crystal	space group	theory	remark	result	experiment
monoclinic Cl₆Co₂KTl	C2/c	r²SCAN+U+rVV10	-	mean Bader charge (K) 0.85 e; mean Bader charge (Tl) 0.77 e; mean Bader charge (Co) 1.24 e; mean Bader charge (Cl) -0.68 e	-
CsRbSn2Bi2	P3m1	r²SCAN+rVV10	-	hole mass (in the ab plane) 0.27 m_e; hole mass (along c) 0.12 m_e	-
monoclinic C₆H₄Cl₂O₂	P2₁/c	DFT-HSE06	-	calculated band gap 4.8 eV	-
trigonal CaO₆RuSn	P-31c	DFT-r2SCAN	-	site moments (Ru) 1.12 μB; site moments (O) 0.06 μB	-
FeS	Cmme	r²SCAN+rVV10	-	bulk over shear modulus 1.48; longitudinal sound speed 3.95 km/s; transverse sound speed 2.36 km/s; mean sound speed 2.61 km/s; Debye temperature 294 K; minimum lattice thermal conductivity 0.69 W/(m K)	FeS (tetragonal anti-PbO type, P4/nmm): Debye temperature = 257 K (single crystal, calorimetric, relaxation calorimetry)
tetragonal IrPdV₂	P4/mmm	DFT-r2SCAN	-	volume 14 Å³/atom	-
monoclinic InLa₈Ru₂	C2/m	DFT-r2SCAN	-	nearest neighbours (La–Ru) 2.84 Å; nearest neighbours (La–La) 3.20 Å; nearest neighbours (La–In) 3.52 Å	-
Y3Ga2Si2	C2/m	DFT-r2SCAN	-	wavelength (dip in reflectance) 750 nm; reflectance (dip in reflectance) 41 %	-
tetragonal AlMn₂Ta	P4/mmm	DFT-r2SCAN	-	site moments (Mn) 2.80 μB; site moments (Ta) -0.81 μB; site moments (Al) -0.11 μB	-
rhombohedral CoFe₆Mn	R-3m	DFT-r2SCAN	-	absorption of a small sphere in water (400 to 700 nm) 15 μm²/μm³; absorption of a small sphere in water (700 to 1350 nm) 5.7 μm²/μm³	-
tetragonal CoFeScSi₂	I-4m2	DFT-r2SCAN	-	permittivity at 633 nm (ε1) -0.91; permittivity at 633 nm (ε2) 13	-
monoclinic Ba₆Ca₂Ir₃O₁₈Ru	Cm	DFT-r2SCAN	-	net magnetic moment 0.0 μB/atom	-
Rb2SmHoSe4	P2/m	r²SCAN+rVV10 shifted to the HSE06 gap	-	refractive index at long wavelengths 2.28; electronic permittivity 5.18; refractive index at 589 nm 2.43; birefringence at long wavelengths 0.114; birefringence at 589 nm 0.159; onset of direct absorption at 1 per μm 3.33 eV	-
2H-Te₂W	-	r²SCAN+rVV10	-	mean Bader basin volume (W) 16.8 Å³; mean Bader basin volume (Te) 30.1 Å³	-
ZrMnIr2	P4/mmm	DFT-r2SCAN	-	electrons per atom (filled shells, Zr 4d) 3.1; band centre from the Fermi level (filled shells, Zr 4d) -3.48 eV; electrons per atom (filled shells, Mn 3d) 5.5; band centre from the Fermi level (filled shells, Mn 3d) -3.16 eV; electrons per atom (filled shells, Ir 5d) 8.1; band centre from the Fermi level (filled shells, Ir 5d) -3.05 eV	-
tetragonal Au₇Ba₂In	P-4m2	DFT-r2SCAN	-	unscreened plasma energy of free electrons 4.20 eV; least unscreened plasma energy over polarisations 3.83 eV; plasmonic quality −ε1/ε2 at 633 nm 0.74; sunlight absorbed by an opaque piece 38 %; daylight through a 10 nm film 40 %; width of hyperbolic range 0.00 eV	-
tetragonal AsGeTi	P4/nmm	DFT-r2SCAN	-	formation energy -0.6 eV/atom	-
Cs2Sc2ZrS6	C2/m	r²SCAN+rVV10 shifted to the HSE06 gap	-	refractive index at long wavelengths 2.32; electronic permittivity 5.38; refractive index at 589 nm 2.49; birefringence at long wavelengths 0.167; birefringence at 589 nm 0.244; onset of direct absorption at 1 per μm 3.21 eV	-
CoAl5	I4/mcm	DFT-r2SCAN	metallic, and in good metals electrons carry most of the heat	electronic thermal conductivity by Wiedemann Franz at 300 K 19 W/(m K); bulk over shear modulus 1.94; longitudinal sound speed 7.28 km/s; transverse sound speed 4.02 km/s; mean sound speed 4.48 km/s; Debye temperature 538 K; minimum lattice thermal conductivity 1.4 W/(m K)	-
hexagonal NO₂SnY	P6₃cm	r²SCAN + spin-orbit coupling	-	r2SCAN gap with the coupling 2.29 eV	-
monoclinic CeCs₃Pu₂Se₆	C2/m	r²SCAN+rVV10	-	electron density of states mass 9.4 m_e; effective density of conduction states at 300 K 7.2e+20 per cm³; distance to the next conduction band of its spin 0.01 eV; distance to the conduction bottom of the other spin 0.75 eV; hole density of states mass 17 m_e; effective density of valence states at 300 K 1.8e+21 per cm³	-
K2NiO2	I4/mmm	r²SCAN+U shifted to the HSE06 gap	-	onset of direct absorption at 1 per μm 4.15 eV; calculated onset above band gap 0.18 eV; onset of direct absorption at 10 per μm 4.69 eV; direct absorption at 589 nm 0.00 per μm; efficiency of an ideal solar cell 0.5 μm thick by direct absorption 0.0 %	-
trigonal Ga₂LaSi₂	P-3m1	DFT-r2SCAN	-	volume 22 Å³/atom	-
CuInTeS	I212121	GW (G0W0@HSE06)	-	quasiparticle weight at valence top 0.76; quasiparticle weight at conduction bottom 0.79	-
monoclinic Ag₅Ba₂BiS₆	C2/m	DFT-r2SCAN	-	gap slope with pressure 6.5 meV/GPa; calculated gap slope with log volume -0.36 eV; calculated least direct gap slope with log volume -0.62 eV; hydrostatic bulk modulus 54.9 GPa	-
Y4InN3	P63/mmc	DFT-r2SCAN	-	unscreened plasma energy of free electrons 3.63 eV; least unscreened plasma energy over polarisations 0.87 eV; lowest plasmon 12.91 eV; sunlight absorbed by an opaque piece 54 %; daylight through a 10 nm film 56 %; width of hyperbolic range 0.54 eV	-
rhombohedral Ca₂La₂Pt₃	R-3m	DFT-r2SCAN	-	mean Bader basin volume (Ca) 13.9 Å³; mean Bader basin volume (La) 24.4 Å³; mean Bader basin volume (Pt) 34.8 Å³	-
trigonal F₉HgK₃Mg₂	P-3m1	DFT-r2SCAN	-	hole mass (in the ab plane) 6.3 m_e; hole mass (along c) 25 m_e	-
NpPd2Si2	I4/mmm	DFT-r2SCAN	-	formation energy -0.8 eV/atom	-
AlHI	P-1	r²SCAN+rVV10	-	energy above hull 71 meV/atom; cohesive energy 2.80 eV/atom; density 3.46 g/cm³; formation energy with spin-orbit coupling -0.283 eV/atom	-
monoclinic As₂Ca₆NP	P2₁/c	r²SCAN+rVV10	-	distance to the next valence band 0.00 eV	-
orthorhombic CsHfLiS₃	Cmcm	DFT-r2SCAN	-	electron mass (along c) 0.32 m_e; electron mass (along a) 0.49 m_e	-